DFT results

crystal, symmetry, method, remark, formation energy [eV per atom], lab value
CdMnS2, "Pmm2, No. 25", hybrid DFT (HSE06), not the ground state, -1.0, -
AgInGa, Ima2, DFT (r2SCAN), -, 0.0, -
NTi, "P63/mmc, No. 194", hybrid DFT (HSE06), doubtful: it includes the strain energy of another functional's geometry, -1.8, "NTi (NaCl type, Fm-3m): formation enthalpy -81 kcal/mol"
MoNb2TaW2, "Amm2, No. 38", DFT (r2SCAN), -, -0.1, -
MgPbSnTe3, "Imm2, No. 44", DFT (r2SCAN), -, -0.6, -
ordered Hf0.2Zr0.8, "Immm, No. 71", MACE-MPA-0 (machine-learned potential), -, 0.0, -
Al2GaSiSr, "I4mm, No. 107", DFT (r2SCAN), -, -0.3, -
Al2La2Se3Te, "Pm, No. 6", PET-OMAD-S (machine-learned potential), -, -1.3, -
Cd2ZnS2Te, P3m1, DFT (r2SCAN), -, -0.7, -
CoIr3S4Sb4, "R3, No. 146", DFT (r2SCAN), -, -0.5, -
MgBe2ZnSeS3, Cm, DFT (r2SCAN), -, -1.2, -
MoTe6V2, "C2/m, No. 12", MACE-MPA-0 (machine-learned potential), doubtful: it includes the strain energy of another functional's geometry, -0.3, -
CaNPt, "P4/mmm, No. 123", DFT (PBEsol), -, -0.8, -
Al3BN2P2, "Pm, No. 6", N12, -, -0.6, -
NSc2, "R-3m, No. 166", DFT (PBEsol), -, -1.4, -
Mg4PtPdGe2, P-6m2, DFT (PBEsol), -, -0.5, -
ZrTa2NbB4, Pmm2, rev-vdW-DF2, doubtful: it includes the strain energy of another functional's geometry, -0.8, -
ordered Mg0.4Cd0.6Se, "Cm, No. 8", AM05, doubtful: it includes the strain energy of another functional's geometry, -0.8, -
In4As3Sb, P-4m2, DFT (PBEsol), -, -0.1, -
HfS6TiZr, "P312, No. 149", DFT (LDA), doubtful: it includes the strain energy of another functional's geometry, -1.6, -
Ba2SrMg, F-43m, DFT (r2SCAN), -, 0.0, -
InSbTe3, "P21/m, No. 11", DFT (PBEsol), -, -0.2, -
Cr2V, "I4/mmm, No. 139", MACE-MPA-0 (machine-learned potential), -, -0.1, -
YRhPdIn, F-43m, WC, doubtful: it includes the strain energy of another functional's geometry, -0.8, -
Al4As3Ga2Sb3, "Pmm2, No. 25", revTPSS, doubtful: it includes the strain energy of another functional's geometry, -0.2, -
Cl6Rb2Sn, "P-3m1, No. 164", DFT (LDA), doubtful: it includes the strain energy of another functional's geometry, -1.6, "Cl6Rb2Sn (Fm-3m): formation enthalpy -1529 kJ/mol, or -1.761 eV/atom (powder, 298 K, solution calorimetry)"
BaLiP, "P4/nmm, No. 129", SevenNet-l3i5 (machine-learned potential), -, -1.0, -
Al2Mo2RhRu3, "Amm2, No. 38", r2SCAN+SOC, -, -0.2, -
CaNSc3, "Pm-3m, No. 221", PET-OMat-S (machine-learned potential), -, -0.5, -
NaGeAs, P3m1, PET-OMat-S (machine-learned potential), -, -0.3, -
AlAsB5P5, "Pm, No. 6", r2SCAN+D3(BJ), doubtful: it includes the strain energy of another functional's geometry, -0.3, -
Pb3ZnSSe3, Amm2, DFT (r2SCAN), -, -0.6, -